Simulation summary

We ran PBEsol on 2H-CaGe2 and found that its isotropic shear modulus μ (Hill approximation) is 34.38 GPa, its Young's modulus (Voigt–Reuss–Hill average) is 85.23 GPa, its energy relative to the R-3m phase is 1.31 meV/atom, its Poisson's ratio (Hill) is 0.239, its longitudinal wave speed cL in a polycrystal is 4.742 km s⁻¹ and its vt (polycrystal) is 2.775 km s⁻¹.
When ordered AlP0.5As0.5 (space group P213) is calculated with r²SCAN, the calculated bandgap is 1.1 eV.
We ran PW91 on Sc2InGaO6 (space group P-3m1) (-1.6% biaxial strain in the (0001) plane) and found that its directionally averaged hole effective mass (harmonic mean) is 0.767 m₀.
We ran PBEsol on ordered Mg0.5Zn0.5O (space group P-4m2) (remark: doubtful: it includes the strain energy of another functional's geometry) and found that its formation energy per atom is -2.0 eV/atom.
When CdO2Sn (space group P4/nmm) (pressurized to 1.5 GPa) is calculated with LDA, the directionally averaged hole effective mass (harmonic mean) is 0.623 m₀.
We ran PET-OMat-S (machine-learned potential) on ordered ScVGe0.5Si0.5 (space group P4mm) (+1% strain applied along the [100] axis) and found that its volume per atom is 17 Å^3/atom.
We ran RPBE on As2Pd2Sr (space group I4/mmm) and found that its volume per atom is 21 Å^3/atom.
We ran r²SCAN+rVV10 on Se2Te2VZr (space group Pm) ([010]–[001] shear strain: +6.75%) and found that its density of states N(E) averaged over approximately EF ± 0.2 eV is 0.385 states/eV per atom, its electron spin polarization in an energy window around EF is 59.03 %, its maximum spin magnetic moment on a single atom is 1.681 μ_B, its ΔE vs. the undeformed cell is 9.773 meV/atom and its stress in shear is 1.726 GPa.
When CoWSi2 (space group P4/mmm) is calculated with LDA, the density of states N(E) averaged over approximately EF ± 0.2 eV is 0.638 states/eV per atom and the ⟨vF⟩ is 4.540 10⁵ m/s.
We ran PET-OMat-S+D3(BJ) (machine-learned potential) on SSeSn (space group Cm) (under biaxial strain of +2% in the (001) plane, other dimensions fixed) and found that its ΔE vs. the undeformed cell is 5.457 meV/atom and its mean in-plane stress (negative in compression) is 1.673 GPa.
When GeLaNbO8Si (space group I-4m2) is calculated with r²SCAN (remark: doubtful), the CBM effective mass is 3.02 m₀.
When NbO5Ta (space group C2/m) is calculated with PBEsol, the volume per atom is 14 Å^3/atom.
We ran PBE on AsGa ((001) in-plane biaxial strain of -1%) and found that its ρ is 5.064 g/cm3, its mean distance to the closest neighbouring atom is 2.488 angstrom, its minimum first-shell coordination distance d_min of Ga is 2.488 angstrom, its longest Ga bond length in the first coordination shell is 2.488 angstrom and its lattice strain Δd/d0 of the (001) planes is 0.870 %. As measured, unstrained AsGa (zincblende, F-43m) has a density of 5.316 g/cm³ (300 K).
We ran vdW-DF-cx on LiVS2 (space group C2/m) and found that its density of states N(E) averaged over approximately EF ± 0.4 eV is 0.612 states/eV per atom and its maximum spin magnetic moment on a single atom is 1.502 μ_B.
When Si4TaTi (space group Amm2) (+0.5% strain applied along the [010] axis) is calculated with MACE-MPA-0 (machine-learned potential), the volume per atom is 15 Å^3/atom.
When an atomically thin sheet of ordered W0.5Mo0.5TeS is calculated with r²SCAN, the work function Φ is 5.0 eV.
When 2H-CuO2Sc (space group P63/mmc) ((0001) in-plane biaxial strain of -1%) is calculated with PET-OMat-S (machine-learned potential), the ΔE vs. the undeformed cell is 1.848 meV/atom and the mean in-plane stress (negative in compression) is -2.287 GPa.
When CGeSiSn (space group P3m1) (+1.2% strain applied along the [0001] axis) is calculated with PBEsol, the calculated bandgap is 0.0 eV.
When Ni is calculated with LDA, the volume per atom is 10 Å^3/atom. In experiments on it, the volume is 10.94 Å³/atom (diffraction).
When an atomically thin sheet of SeTaTe is calculated with LDA (remark: doubtful), the work function Φ is 5.2 eV.
We ran PBE on t-HfO2 ((001) in-plane biaxial strain of +4.5%) and found that its ΔE vs. the undeformed cell is 74.33 meV/atom and its mean in-plane stress (negative in compression) is 21.97 GPa.
When MgMn2Se4 (space group Fd-3m) is calculated with PBEsol, the maximum spin magnetic moment on a single atom is 2.299 μ_B.
We ran PBE0 on diamond cubic Si (space group Fd-3m) and found that its calculated lowest direct bandgap is 4.010 eV. In experiments on it, the smallest direct gap is 3.29 eV (at 300 K, by electroreflectance, on a single crystal).
When Cd5HgS3Se3 (space group Cm) (+3% biaxial strain in the (001) plane, other dimensions held) is calculated with HSE06@PBE, the calculated lowest direct bandgap is 1.231 eV.
When ScCd2 (space group P6/mmm) (at 3 GPa) is calculated with SevenNet-0 (machine-learned potential), the volume per atom is 21 Å^3/atom.
When Ge2HfPd2Pt (space group P2/m) is calculated with PET-OMAD-S (machine-learned potential), the volume per atom is 16 Å^3/atom.
We ran MACE-MPA-0 (machine-learned potential) on MnTe (space group Cmcm) (remark: doubtful) and found that its volume per atom is 24 Å^3/atom. Experimentally, MnTe (P63/mmc) has a volume of 24.89 Å³/atom (diffraction).
We ran WC on PtSTe (space group Cm) and found that its density of states N(E) averaged over approximately EF ± 0.4 eV is 0.285 states/eV per atom.
When HfSi (space group Pnma) (with the lattice vectors of TiSi) is calculated with PBE, the mean distance to the closest neighbouring atom is 2.475 angstrom and the average Hf-site bond length (7 nearest neighbors) is 2.632 angstrom.
We ran PET-OMat-S (machine-learned potential) on In2MnO6Ti (space group P-6m2) and found that its volume per atom is 13 Å^3/atom.
We ran HSE06@PBE on ordered MoS1.5Se0.25Te0.25 (space group Pm) and found that its calculated lowest direct bandgap is 1.646 eV.
When Cu2Ir (space group P-3m1) is calculated with PBEsol (remark: doubtful), the ⟨vF⟩ is 4.009 10⁵ m/s.